Calculated properties

Within r²SCAN, MnRu3 (space group Pmmn, #59) is found to have a calculated band gap of 0.0 eV.

Mn4Ir3Al4 (space group P4/mmm) was studied in r²SCAN, where its calculated band gap equals 0.0 eV.

LaBiSnS5 (space group Pnma, #62) was studied in r²SCAN+rVV10, where its calculated band gap equals 0.3 eV.

CeVO4 (space group C2/m, #12) was studied in r²SCAN, where its calculated band gap equals 0.0 eV. When CeVO4 (I41/amd) is measured, the band gap is 1.8 eV (powder, diffuse reflectance).

Within HSE06, AlPO4 (space group Pnma, #62) is found to have a calculated band gap of 7.6 eV. Experiment gives AlPO4 (phase not stated) an optical gap of 8.1 eV.

PdScTe2Br (space group C2/m, #12) (no spin) was studied in r²SCAN+rVV10, where its calculated band gap equals 0.0 eV.

Within HSE06, MnSc2In2Al3O12 (space group P-6m2, #187) is found to have a calculated band gap of 2.6 eV.

CuBi3 (space group P21/c, #14) was studied in r²SCAN+rVV10, where its calculated band gap equals 0.0 eV.

ordered Sn0.25Ge0.75O2 (space group Immm, #71) was studied in HSE06, where its calculated band gap equals 3.3 eV.

Within HSE06, Cs2CdSe3 (space group Cc, #9) is found to have a calculated band gap of 2.4 eV.

GeTe (space group R3m, #160) was studied in HSE06, where its calculated band gap equals 0.9 eV. Measurements on GeTe (amorphous) find an optical gap of 0.7 eV (298 K, Tauc extrapolation, optical absorption).

BaMnTaO5 (space group P-1, #2) was studied in r²SCAN+U, where its calculated band gap equals 1.4 eV.